PBEsol run on Ni2CuO4 [Fd-3m] finished: volume = 9.4 Å^3/atom
LDA run on Ca2FeCoO6 [Fm-3m] finished: volume = 9.9 Å^3/atom
PBEsol run on Ga3Mg3K2 [R3m] finished: volume = 22.9 Å^3/atom
PBE+U run on Ga4CoEu [Cmcm] finished: volume = 18.5 Å^3/atom
MACE-MPA-0 (machine-learned potential) run on Ta5NbN3 [Cm] finished: volume = 13.6 Å^3/atom
PBEsol run on AlFeBi2O6 [R3], uniaxial [0001] strain of -0.5% (remark: not the ground state) finished: volume = 11.7 Å^3/atom
CHGNet 0.3.0 (machine-learned potential) run on B2PAs [Pm] finished: volume = 12.8 Å^3/atom
SevenNet-0 (machine-learned potential) run on ordered Ge0.5Sn0.5O2 [Cmmm] finished: volume = 11.1 Å^3/atom
SevenNet-l3i5 (machine-learned potential) run on SnZrHf2S8 [R3m] finished: volume = 21.1 Å^3/atom
r2SCAN run on AlTlNi6N2 [P4/mmm], under biaxial strain of +1.5% in the (001) plane finished: volume = 11.2 Å^3/atom
PW91 run on rock-salt HfN [Fm-3m] finished: volume = 11.7 Å^3/atom [expt.: volume = 11.53 Å³/atom (diffraction)]
r²SCAN+D4 run on Al2PAs [R3m] finished: volume = 21.4 Å^3/atom